formula  space group  case  method  remark  result  observed
rubidium magnesium trifluoride (RbMgF3)  Pm-3m  -  LDA  -  ρ_calc 4.381 g cm⁻³; mean nearest-neighbour distance 2.157 Å; a-axis lattice constant 3.983 Å; average of the 6 shortest interatomic distances from the Mg site 1.992 Å  -
cubic perovskite strontium tin oxide  -  at 5 GPa  PET-OMat-S (machine-learned potential)  -  lowest q = 0 optical phonon frequency ν_opt (minus sign if imaginary) 76.09 cm^-1  -
SbB2N3  Cmcm  at 4 GPa  HSE06@PBE  -  calculated smallest valence-to-conduction band gap at the same k-point 1.351 eV  -
Si5C3Ge2  I-4m2  +1.6% equibiaxial strain in (001)  PBEsol  -  lattice strain Δd/d0 of the (001) planes -1.617 %  -
Mg2Pb  Fm-3m  -  PBE  -  DOS near EF (about ±0.2 eV) 0.099 states/eV per atom  -
hcp aluminium  P63/mmc  -  rSCAN  -  DOS near EF (about ±0.2 eV) 0.384 states/eV per atom; average electron speed at the Fermi level 15.33 10⁵ m/s  -
RbNaCuBr4 (rubidium sodium copper bromide)  I-4m2  -  r²SCAN  -  calculated electronic band gap 0.33 eV  -
LiAg2Sn  Fm-3m  on the lattice of LiPd2Sn  r2SCAN+rVV10  -  DOS near EF (about ±0.2 eV) 0.195 states/eV per atom; average electron speed at the Fermi level 13.73 10⁵ m/s  -
PdNiSi  F-43m  -  LDA  -  mean atomic volume 13.7 Å^3/atom  -
LaHf2TaO8  I-4  -  HSE06@PBE  -  calculated electronic band gap 5.86 eV  -
WSnSe4 (tungsten tin selenide)  P-6m2  -  HSE06  -  calculated electronic band gap 0.00 eV  -
InGaN2 (indium gallium nitride)  P3m1  -1.5% equibiaxial strain in (0001)  GFN1-xTB (tight binding)  -  strain energy per atom 3.454 meV per atom; mean in-plane normal stress in the tension-positive convention -2.529 GPa  -
Cs2Pb2Cl3Br3  Cm  -  LDA  -  ρ_calc 4.680 g cm⁻³; mean nearest-neighbour distance 2.982 Å; a-axis lattice constant 8.086 Å; cell length b 7.952 Å; unit-cell parameter c 11.33 Å; conventional unit-cell parameter β 90.20 deg  -
SrCaSn2O6 (strontium calcium tin oxide)  P4/mmm  -  LDA  -  calculated smallest valence-to-conduction band gap at the same k-point 1.918 eV  -
tetragonal caesium superoxide  -  -1.2% equibiaxial strain in (001)  LDA  -  mean atomic volume 20.4 Å^3/atom  unstrained CsO2 (I4/mmm): volume 24.55 Å³/atom (diffraction)
intermetallic TaW4Mo3  Cmmm  -1% [010] uniaxial strain  r²SCAN  -  maximum first-shell Mo–neighbour separation r_max 2.804 Å; average strain perpendicular to the loading direction 0.302 %  -
TiHf2CN2  I4mm  -  PBEsol  -  DOS near EF (about ±0.2 eV) 0.315 states/eV per atom  -
HfZr3O8 (hafnium zirconium oxide)  Amm2  +1% (010) biaxial strain, out-of-plane dimension fixed  r²SCAN  doubtful  directionally averaged hole effective mass (harmonic mean) 1.539 mₑ  -
AuCrTe2  P-3m1  -  MACE-MPA-0 (machine-learned potential)  not the ground state  enthalpy of formation -0.05 eV atom⁻¹  -
LaOH  Fddd  at 6 GPa  PBE  -  mean atomic volume 16.5 Å^3/atom  -
InGaAlSb3  P3m1  -1% uniaxial strain along [1-100]  PET-MAD-S 1.6+D3(BJ) (machine-learned potential)  -  strain energy per atom 0.658 meV per atom; axial stress under uniaxial loading (tensile positive) -0.669 GPa  -
Ru2BaSb2S  P4/mmm  -  PBEsol  -  magnetization M 0.22 μB per atom  -
YSc  P-6m2  +2.4% biaxial strain in the (0001) plane, other dimensions held  PBE  -  DOS near EF (about ±0.2 eV) 1.968 states/eV per atom; average electron speed at the Fermi level 2.416 10⁵ m/s; strain energy per atom 11.01 meV per atom; mean in-plane normal stress in the tension-positive convention 2.453 GPa  -
TaTiGeSi3  C222  -  PBE  -  DOS near EF (about ±0.4 eV) 0.287 states/eV per atom  -